First-principles data

We ran r2SCAN meta-GGA on KLiO2 (No. 194) and found that its volume is 12.7 Å³/atom. We ran DFT (PBEsol) on HfNCl (No. 166) and found that its volume is 17.8 Å³/atom. When ZnTiO3 (No. 36) is calculated with r2SCAN+rVV10, the volume is 10.4 Å³/atom. When LaSeF (No. 187) is calculated with DFT-LDA, the volume is 20.1 Å³/atom. We ran PET-OMat-S+D3(BJ) (machine-learned potential) on Mg2Zn2Se3S (No. 7) and found that its volume is 23.4 Å³/atom. When V2W3 (No. 166) is calculated with GAM, the volume is 14.9 Å³/atom. We ran SevenNet-0 (machine-learned potential) on VPt2 (No. 63) and found that its volume is 14.8 Å³/atom. When VPt2 (Immm) is measured, the volume is 14.39 Å³/atom (diffraction). When PbO (No. 194) is calculated with r2SCAN+SOC, the volume is 17.4 Å³/atom. Measurements on PbO (P4/nmm) find a volume of 19.88 Å³/atom (300 K, diffraction).